Simulation summary

r2SCAN gives tetragonal Ag2 Mg1 Pd1 in P4/mmm a K_0 of 108 GPa.
r2SCAN gives hexagonal H1 Sc1 Se1 in P-6m2 a K_0 of 99 GPa.
r2SCAN gives hexagonal Al5 Mn1 in P6₃22 a K_0 of 82 GPa.
r2SCAN+U gives trigonal Ba3 Cr1 O9 Sb2 in P-3m1 a K_0 of 151 GPa.
r2SCAN+rVV10 predicts that LaBi in Fm-3m has a K_0 of 53 GPa. When LaBi (Fm-3m) is measured, the bulk modulus is 52 GPa (rock salt (B1), powder, high-pressure synchrotron XRD).
r2SCAN gives La5AgPb3 in P63/mcm a K_0 of 50 GPa.
r2SCAN predicts that LaYRhPd in Amm2 has a K_0 of 84 GPa.
r2SCAN predicts that monoclinic In5 Ni2 Zr4 in P2/m has a K_0 of 101 GPa.